* trigonal ordered Mg0.25Hg0.125Zn0.625Se in P3m1, no. 156, uniaxial strain ε = +3% along [11-20]: SevenNet-0 (machine-learned potential) average volume per atom 25.5 Å³/atom
* Mg3V2O8 in Cmce, +0.5% biaxial strain in the (100) plane: r2SCAN meta-GGA average volume per atom 11.1 Å³/atom
* orthorhombic ordered Mg0.75Cd0.25O in Cmmm, no. 65, at p = 5 GPa: PET-OMat-S (machine-learned potential) average volume per atom 10.4 Å³/atom
* orthorhombic CdZn2S2Se in Imm2, no. 44: PBEsol+U average volume per atom 21.2 Å³/atom
* tetragonal ordered Cd0.5Hg0.5S in P-4m2, no. 115, 3:3 superlattice: Stillinger-Weber (force field) average volume per atom 25.0 Å³/atom
* GaAsTe2 in R-3m: MS2 average volume per atom 24.8 Å³/atom
* tetragonal FeIr2Mg3 in P4/mmm, no. 123: BEEF-vdW (remark: not the ground state) average volume per atom 15.5 Å³/atom
* wolframite-type MgWO4 in P2/c, no. 13, (001) plane strained biaxially by -1%: HSE06 hybrid DFT average volume per atom 10.8 Å³/atom; vs experiment: unstrained MgWO4 (P2/c): volume 10.98 Å³/atom (diffraction)
* tetragonal Fe8Al in I4/mmm, no. 139: DFT (PBEsol) average volume per atom 11.0 Å³/atom
* monoclinic Ga6AsP2Sb3 in C2/m, no. 12: r²SCAN+SOC average volume per atom 20.5 Å³/atom
* trigonal ordered GaTe0.75Se0.25 in P3m1, no. 156, at p = 3 GPa: rVV10 average volume per atom 27.8 Å³/atom
* trigonal Al3As2P in P3m1, no. 156: PET-OMat-S+D3(BJ) (machine-learned potential) average volume per atom 21.9 Å³/atom
* stannite Cu2CdGeTe4, at p = 2 GPa: DFT-LDA average volume per atom 26.4 Å³/atom
* tetragonal Ti2Te in I4/mmm, no. 139: TM average volume per atom 17.8 Å³/atom
* tetragonal EuLa2O4I in P4/mmm, no. 123: r2SCAN meta-GGA average volume per atom 20.3 Å³/atom
* rhombohedral GeSi6C in R3m, no. 160: HSE06 hybrid DFT average volume per atom 18.0 Å³/atom